Simulation summary

Lu2Zn2AsSbO2 [P4mm] was studied in r²SCAN (remark: doubtful), where its κph ∥ c at room temperature equals 1.419 W/m-K.
AlBN₂ [P-4m2, No. 115] was studied in GGA-PBEsol (remark: doubtful), where its κph ∥ c at room temperature equals 99.34 W/m-K.
Within r²SCAN, Ga₃AlAs₃Sb [R3m, No. 160] (remark: doubtful) is found to have a κph ∥ c at room temperature of 18.50 W/m-K.
wulfenite (PbMoO4) [I41/a] was studied in r²SCAN (remark: doubtful: two programs disagree under PBEsol), where its κph ∥ c at room temperature equals 1.158 W/m-K. When PbMoO4 (I41/a) is measured, the thermal conductivity is 1.5 W/(m K) (along c).
Within GGA-PBEsol, GeSi2 [I41/amd] (+2% uniaxial strain along [100]) (remark: doubtful: two programs disagree under PBEsol) is found to have a κph ∥ c at room temperature of 39.09 W/m-K.
Ga3Al5As4Bi4 [R3m] was studied in r²SCAN (remark: doubtful; metallic, and in good metals electrons carry most of the heat; the lattice part leaves out scattering by electrons, so may be too high), where its κph ∥ c at room temperature equals 6.035 W/m-K.
InGa₄P₄Sb [R3m, No. 160] was studied in GGA-PBEsol (remark: doubtful), where its κph ∥ c at room temperature equals 11.02 W/m-K.
Mg2Hg3Zn3Te8 [P3m1] was studied in r²SCAN (remark: doubtful), where its κph ∥ c at room temperature equals 0.811 W/m-K.
LaYO₂Te [I4mm, No. 107] was studied in GGA-PBEsol (remark: doubtful), where its κph ∥ c at room temperature equals 3.263 W/m-K and its birefringence n∥ − n⊥ relative to the optic axis equals -0.308.
chalcopyrite AgGaS₂ was studied in GGA-PBEsol (remark: doubtful: two programs disagree under PBEsol), where its κph ∥ c at room temperature equals 1.544 W/m-K and its lattice thermal conductivity (κxx + κyy + κzz)/3 at room temperature with one isotope per element equals 1.716 W/m-K. Experimentally, it has a thermal conductivity of 1.4 W/(m K) (along c, 300 K).
Within GGA-PBEsol, CuAu-ordered GaAlAs2 [P-4m2] (at 8 GPa) (remark: doubtful: two programs disagree under PBEsol) is found to have a κph ∥ c at room temperature of 32.84 W/m-K. As measured, Al0.5Ga0.5As (alloy, F-43m) at ambient pressure has a thermal conductivity of 11 W/(m K) (alloy).
Al₂CO [R-3m, No. 166] (P = 12 GPa) was studied in r²SCAN (remark: doubtful), where its κph ∥ c at room temperature equals 24.84 W/m-K.
SrTa2O6 [P4/mmm] was studied in r²SCAN (remark: doubtful: two programs disagree under PBEsol), where its κph ∥ c at room temperature equals 5.813 W/m-K.
rhombohedral perovskite BiAlO₃ was studied in GGA-PBEsol (remark: doubtful: two programs disagree under PBEsol), where its κph ∥ c at room temperature equals 5.116 W/m-K.
GaAl₄As₃Bi₂ [R3m, No. 160] was studied in GGA-PBEsol (remark: doubtful), where its κph ∥ c at room temperature equals 5.628 W/m-K.
Within GGA-PBEsol, Ga₃Al₂As₅ [R3m, No. 160] (remark: doubtful: two programs disagree under PBEsol) is found to have a κph ∥ c at room temperature of 22.14 W/m-K.
AlB₂N₂P [I-4m2, No. 119] (uniaxial strain ε = +1.5% along [110]) was studied in GGA-PBEsol (remark: doubtful), where its κph ∥ c at room temperature equals 40.88 W/m-K.
CdHgTe₂ [P-4m2, No. 115] (3/3 SL) was studied in GGA-PBEsol (remark: doubtful), where its κph ∥ c at room temperature equals 1.362 W/m-K.
Within GGA-PBEsol, Mg₂CdO₃ [P-3m1, No. 164] (P = 2 GPa) (remark: doubtful) is found to have a κph ∥ c at room temperature of 7.921 W/m-K.
Within rev-vdW-DF2, 3R-WS₂ (uniaxial strain ε = +1% along [11-20]) (remark: doubtful: two programs disagree under rev-vdW-DF2) is found to have a κph ∥ c at room temperature of 3.210 W/m-K. Measurements on unstrained WS2 (P63/mmc) find a thermal conductivity of 2.9 W/(m K) (along c, 295 K, frequency-domain thermoreflectance).
Within r²SCAN, Ag₂GaBS₄ [I-4, No. 82] (remark: doubtful) is found to have a κph ∥ c at room temperature of 0.951 W/m-K.
Mg₃BN₃ [P4/mmm, No. 123] (uniaxial strain ε = +1.2% along [001]) was studied in GGA-PBEsol (remark: doubtful), where its κph ∥ c at room temperature equals 11.04 W/m-K.
ScCu₂InO₄ [P-3m1, No. 164] was studied in GGA-PBEsol (remark: doubtful), where its κph ∥ c at room temperature equals 19.36 W/m-K.
Within GGA-PBEsol, MgHg2Se3 [P63mc] (remark: doubtful) is found to have a κph ∥ c at room temperature of 0.756 W/m-K.